Simulation summary

| crystal | space group | system | functional | remark | result | experiment |
|---|---|---|---|---|---|---|
| rocksalt ZrC | - | +2.25% biaxial strain in the (001) plane, other dimensions held | DFT-PBEsol | - | electron-phonon resistivity at 300 K 20.2 μΩ cm | unstrained ZrC (NaCl type (B1), Fm-3m): resistivity = 64 μΩ cm (298 K) |
| NiAs-type SnCu | - | - | DFT-PBEsol | without LO-TO splitting | highest phonon wavenumber at q = 0 (without LO–TO splitting) 234 1/cm | - |
| CaC₂-I | - | -1.5% uniaxial strain along [110] | DFT-PBEsol | - | strain-induced change in total energy 1.390 meV atom⁻¹; uniaxial stress (tension positive) -1.792 GPa | - |
| rocksalt TaC | - | +1.6% biaxial strain in the (001) plane | DFT-r2SCAN | - | softest optical mode frequency at q = 0 (negative if unstable) 485.6 1/cm | - |
| ZrMo2 | Fd-3m | on the lattice of ZrZn2 | DFT-PBEsol | - | N(E) within ~0.2 eV of E_F 0.498 states/eV per atom; unscreened plasma energy averaged over polarisation directions 5.648 eV; ρ_0λ averaged over transport directions 10.06 10⁻¹⁶ Ω m² | - |
| CaSn | Cmcm | on the lattice of BaSn | DFT-PBEsol | - | e-ph coupling constant 0.748; electronic MFP λ_e (T = 300 K) 4.055 nm | - |
| TaNbSi₄ | P4/mmm, #123 | - | DFT-PBEsol | - | N(E) within ~0.2 eV of E_F 0.278 states/eV per atom; modulus of rigidity (Hill average) 138.2 GPa; Hill-averaged Young's modulus 333.0 GPa; elastic constant C11 268.9 GPa; elastic constant C12 159.1 GPa; elastic constant C13 107.1 GPa | - |
| Ti₂CO | R3̄m, #166 | on the lattice of Ti2CN | DFT-r2SCAN | - | theoretical bandgap 0.00 eV | - |
| wurtzite ZnTe | P63mc | -1.2% biaxial strain in the (0001) plane | PET-MAD-S 1.6 (machine-learned potential) | - | volume 28.0 Å³ per atom | unstrained ZnTe (P63mc): volume = 27.59 Å³/atom (diffraction) |
| cubic perovskite LiBaF₃ | - | - | DFT-PBEsol | - | theoretical bandgap 6.61 eV | optical gap = 10.08 eV (single crystal, VUV absorption edge) |
| zincblende AlP | F4̄3m, #216 | +2.4% biaxial strain in the (001) plane, other dimensions held | PBE+D3 | - | theoretical minimum vertical band gap 2.871 eV | unstrained AlP (zincblende, F-43m): smallest direct gap = 3.62 eV (300 K, excitonic gap, photoluminescence) |
| SnZrSe₄ | I4̄, #82 | - | PET-OMAD-S (machine-learned potential) | - | modulus of rigidity (Hill average) 4.13 GPa; Hill-averaged Young's modulus 11.01 GPa; elastic constant C11 13.79 GPa; elastic constant C12 8.31 GPa; elastic constant C13 15.20 GPa; elastic constant C33 24.56 GPa | - |